Calculations on orthorhombic GaAlAs2 (100) in Pmn21 (4.0 Å film) with DFT (PBEsol) yield an electron affinity of 3.78 eV.
With PBEsol+D3, we obtain for trigonal MgZn3S2Se2 (11-20) in P3m1 (10.0 Å film) an electron affinity of 3.44 eV.
When ZrO2 (phase not stated) is measured, the electron affinity is 2.07 eV. Calculations on polar orthorhombic ZrO2 (100) (5.3 Å film) with HSE06@PBE yield an electron affinity of 2.89 eV.
Calculations on the (001) surface of HfGeO4 in I41/a (10.5 Å film) with DFT (PBEsol) yield an electron affinity of 3.99 eV.
With RPBE, we obtain for orthorhombic SiGe (010) in Imm2 (12.9 Å film, hydrogen-capped) an electron affinity of 3.79 eV.
Calculations on a nanosheet of ScSbSeTe2 with DFT (PBE) yield an electron affinity of 4.64 eV.
Calculations on tetragonal SnSiO4 (100) in P-421m (8.9 Å film) with vdW-DF-cx yield an electron affinity of 5.78 eV.
With DFT (PBE), we obtain for a sheet of PtPdSe2Te2 (remark: doubtful) an electron affinity of 3.80 eV.
With DFT (PBEsol), we obtain for monoclinic Al4PAs3 (010) in Cm (7.9 Å film) an electron affinity of 3.97 eV.
Calculations on rhombohedral Rb2O (10-11) in R-3m (14.6 Å film) with DFT (PBEsol) yield an electron affinity of 1.41 eV.
In the lab, Ta2O5 (phase not stated) shows an electron affinity of 3.2 eV. Calculations on orthorhombic Ta2O5 (010) in Cmmm (13.0 Å film) with DFT (PBEsol) yield an electron affinity of 4.75 eV.
In the lab, the (110) surface of GaP (F-43m) shows an electron affinity of 3.74 eV ((110) face, photoemission ionisation energy less the band gap). Calculations on the (110) surface of zinc-blende GaP in F-43m (11.5 Å film) with MS2 yield an electron affinity of 4.26 eV.